Calculated properties

Eu3Zn6As4P2 (C2/m) was studied in PBEsol, where its ΔE_f equals -0.71 eV atom⁻¹.
A neutral native P interstitial in GaAl5P6 (Pm) (24-atom host supercell, chemical potentials taken from the elemental phases) was studied in PBE+D3(BJ) (remark: doubtful: it includes the strain energy of another functional's geometry), where its defect formation enthalpy ΔH_f equals 3.41 eV.
BeZnO2(11-20) surface (P3m1) (5.9 Å slab) was studied in LDA, where its E_vac − E_VBM equals 6.49 eV.
Within HSE03, tetragonal SrTiO3(1 0 0) surface (I4/mcm) (11.1 Å slab) is found to have a calculated electronic band gap of 3.76 eV. Measurements on bulk SrTiO3 (perovskite, I4/mcm) find a band gap of 3.22 eV (single crystal, 8 K, photoluminescence).
Within PBE, WGeSi(1 0 0) surface (I4mm) (6.5 Å slab) is found to have an E_vac − E_F of 4.84 eV.
Within revPBE, HfO2 (P42/nmc) is found to have a volume per atom of 11.5 Å³/atom. Experimentally, HfO2 (P21/c) has a volume of 11.53 Å³/atom (diffraction).
The (100) surface of Si2CGe (Pmn21) (10.1 Å film) was studied in PBEsol, where its E_vac − E_VBM equals 4.85 eV.
Within LDA, Sc2Ti2O7 (C2/m) is found to have a volume per atom of 12.7 Å³/atom.
Ca6SiGeN2 (Fm-3m) was studied in LDA, where its longitudinal sound speed in the polycrystalline material equals 6.525 km/s, its transverse sound velocity v_t of the polycrystalline aggregate equals 3.869 km/s and its Debye temperature from elastic constants equals 465.3 K.
Within PBE+rVV10L, a 2D slab of BiSbTe3 (R3m) (3-layer slab) (remark: doubtful) is found to have an E_vac − E_VBM of 4.82 eV.
WC-type MoC was studied in r2SCAN+rVV10+SOC, where its DOS within ~0.4 eV of E_F equals 0.208 states/eV per atom.
Within PBE, S-site Se (site 2 of 5) in a sheet of Hf2Zr3S10 (1 out of 20) is found to have a substitutional energy of 0.34 eV.
MnP-type IrSi(1 0 0) surface (Pnma) (11.1 Å slab) was studied in PBEsol, where its E_vac − E_F equals 5.04 eV. Experiment gives IrSi (Pnma) a work function of 5.08 eV (photoemission in UHV).
Within PBE, TaNbCN(11-20) surface (R3m) (7.8 Å slab) is found to have an E_vac − E_F of 3.95 eV.
BaMn2As2 (I4/mmm) was studied in PBE (remark: not the ground state), where its unit cell dimension a equals 3.898 Å and its length of lattice vector c equals 13.49 Å. In experiments on BaMn2As2 (I4/mmm), a = 4.169, c = 13.473 Å (tetragonal ThCr2Si2-type, single crystal, 293 K, single-crystal x-ray diffraction).
Within PBE, V2WTa3C6 (P-6) is found to have a DOS within ~0.4 eV of E_F of 0.488 states/eV per atom.
Within PBEsol, B1 HfC(1 1 0) surface (4.9 Å slab) is found to have an E_vac − E_F of 3.65 eV. Measurements on HfC (Fm-3m) find a work function of 3.47 eV (298 K).
Ti-site Ta in TiSnS2Se2 (P3m1) (1 out of 4) was studied in r2SCAN+rVV10, where its substitutional energy equals 1.06 eV.
Nb-site Hf in Li2NbBiO6 (R3) (1 out of 4) was studied in PBE, where its total magnetization of the cell equals 1 μB and its maximum spin magnetic moment on a single atom equals 0.111 μB.
The (11-20) surface of ferroelectric LiNbO3 (R3c) (7.8 Å film) was studied in PBE, where its mean distance to the closest neighbouring atom equals 1.879 Å, its slab thickness between the outermost nuclei equals 8.141 Å and its shortest interatomic distance d_min equals 1.767 Å.
The (100) surface of Co2C (Pnnm) (4.3 Å film) was studied in WC, where its E_vac − E_F equals 4.53 eV.
InGaSSe (R3m) was studied in HSE06, where its calculated electronic band gap equals 1.25 eV.
ZrTa2C3(1 0 0) surface (P21/m) (16.6 Å slab) was studied in r2SCAN+D3(BJ)-ATM, where its DOS within ~0.2 eV of E_F equals 0.285 states/eV per atom.
Within AM05, Si2SnGe (P4/mmm) (remark: doubtful: it includes the strain energy of another functional's geometry) is found to have an alloy formation enthalpy from the Fm-3m parent compounds SiSn and SiGe of 54.50 meV per atom.
Within PBEsol, As-site Ag in Ba3LaAs2 (C2/m) (1 out of 10) is found to have a unit cell dimension a of 6.842 Å, a lattice constant b of 17.39 Å, a length of lattice vector c of 4.681 Å, an average distance from the dopant site to its 9 nearest neighbors of 3.488 Å and a relative change in volume per atom of 1.220 %.
Within PBEsol, Hf8B3NO4 (R-3m) is found to have a mass per unit volume of 13.01 g/cm3, a mean distance to the closest neighbouring atom of 2.283 Å, a unit cell dimension a of 6.536 Å, a length of lattice vector c of 15.93 Å, a mean bond length at the B site for 6-fold coordination of 2.275 Å and a mean bond length at the N site for 6-fold coordination of 2.258 Å.
Ruddlesden-Popper Ba2SnO4(0 0 1) surface (I4/mmm) (13.3 Å slab) was studied in HSE06@PBE, where its conduction band minimum below the vacuum level equals 1.07 eV.
Within HSEsol, wurtzite BN(11-20) surface (7.7 Å slab) is found to have an E_vac − E_VBM of 7.57 eV.
Within RPBE, MgZnSSe(11-20) surface (P3m1) (6.1 Å slab) (remark: doubtful: it includes the strain energy of another functional's geometry) is found to have a surface energy σ of 0.33 J/m^2.
Ru3Ni(1 1 0) surface (Cmc21) (13.5 Å slab) was studied in LDA, where its DOS within ~0.2 eV of E_F equals 1.323 states/eV per atom.
Ag was studied in PBE, where its DOS within ~0.4 eV of E_F equals 0.291 states/eV per atom, its Voigt–Reuss–Hill shear modulus equals 28.07 GPa, its VRH Young's modulus equals 76.43 GPa, its elastic constant C11 equals 112.3 GPa, its elastic constant C12 equals 81.75 GPa and its elastic constant C44 equals 42.18 GPa. Experimentally, it has a shear modulus of 29 GPa (polycrystal, cast block, average over directions, torsion), a Young's modulus of 83 GPa (fcc), a C11 of 124 GPa (fcc, 298 K), a C12 of 89.7 GPa (fcc, single crystal, 298 K) and a C44 of 46 GPa (cubic, single crystal, 298 K).
CuRu (P4/mmm) was studied in PBEsol, where its mass per unit volume equals 10.86 g/cm3, its mean distance to the closest neighbouring atom equals 2.530 Å, its mean bond length at the Cu site for 12-fold coordination equals 2.615 Å and its mean bond length at the Ru site for 12-fold coordination equals 2.615 Å.